DFT results

[HSE06 hybrid DFT] tetragonal gamma-AlLiO₂: theoretical band gap = 6.55 eV
[DFT (PBEsol)] FeMo₁₆W₁₅ (F4̄3m, cubic): theoretical band gap = 0.00 eV
[r2SCAN+rVV10] O₅SZn₂ (C2/m, monoclinic): theoretical band gap = 3.89 eV
[HSE06 hybrid DFT] Ga₂SnTe (I4̄2d, tetragonal): theoretical band gap = 0.60 eV
[DD-RSH-CAM with spin-orbit coupling] GeHf₃O₁₂Sr₄ (P1̄, triclinic): theoretical band gap = 7.23 eV
[G0W0 with spin-orbit coupling] Br₄CaCs₂ (I4/mmm, tetragonal): theoretical band gap = 7.19 eV
[HSE06 hybrid DFT] Pb₃S₄Sr (Pm3̄m, cubic): theoretical band gap = 0.94 eV
[HSE06+D3] Sb(SeO4)F3 (P212121): theoretical band gap = 4.64 eV
[evGW0] chalcopyrite GeMgP₂: theoretical band gap = 2.36 eV [observed: GeMgP2 (sphalerite, F-43m): band gap = 2.0 eV]
[GW (G0W0 from HSE06)] tetradymite-type Sb2Te2Se (R-3m), start: HSE06: theoretical band gap = 0.29 eV [observed: band gap = 0.34 eV (296 K, optical transmission)]
[G0W0 with spin-orbit coupling] Mg2InAsN4 (Pmn21): theoretical band gap = 3.29 eV
[r2SCANh] Al31Ge16BiS16 (P2): theoretical band gap = 1.46 eV
[HSE06 hybrid DFT] BaO₆SrTeZn (F4̄3m, cubic): theoretical band gap = 2.94 eV
[HSE06 hybrid DFT] Hg₆TeTl₂ (Fmmm, orthorhombic): theoretical band gap = 0.00 eV
[HSE06 with spin-orbit coupling] AgInS₂ (P3m1, trigonal): theoretical band gap = 1.68 eV [observed: AgInS2 (chalcopyrite, I-42d): band gap = 1.87 eV (direct)]
[HSE06 hybrid DFT] O₂Sr (Immm, orthorhombic): theoretical band gap = 4.25 eV
[HSE06 hybrid DFT] ordered MgSe₀.₂S₀.₈ (I4/mmm, tetragonal): theoretical band gap = 3.52 eV
[HSE06 hybrid DFT] Cu₄P₁₀Zn (R3m, rhombohedral): theoretical band gap = 0.29 eV
[HSE06 hybrid DFT] Cl₂NbSe₂ (P1̄, triclinic): theoretical band gap = 1.87 eV
[HSE06 hybrid DFT] Ba3HfSn12O16 (Pm): theoretical band gap = 0.48 eV
[HSE06 hybrid DFT] perovskite CrNdO₃ (remark: 4f levels left out): theoretical band gap = 4.40 eV [observed: optical gap = 3.1 eV (at room temperature, from a Tauc plot of absorption, on a polycrystal)]
[r2SCAN meta-GGA] C₃Ca₃IrN₃ (P6₃/m, hexagonal): theoretical band gap = 0.95 eV
[HSE06 hybrid DFT] Al₂CS (Pna2₁, orthorhombic): theoretical band gap = 3.65 eV
[HSE06 hybrid DFT] ErGaO₃ (P6₃cm, hexagonal) (remark: 4f levels left out): theoretical band gap = 4.73 eV